DFT results

spinel MoNa2O4 | MS2 | volume per atom: 13.3 Å³/atom [expt.: volume 13.50 Å³/atom (298 K, diffraction)]
CsCl-type PdLu | SCAN | volume per atom: 19.5 Å³/atom [expt.: volume 19.91 Å³/atom (diffraction)]
Gd(NO3)(OH)2 (space group P21) | r2SCAN0 | volume per atom: 10.0 Å³/atom [expt.: volume 10.11 Å³/atom (296 K, diffraction)]
cubic AlP | revPBE+D3 | volume per atom: 19.9 Å³/atom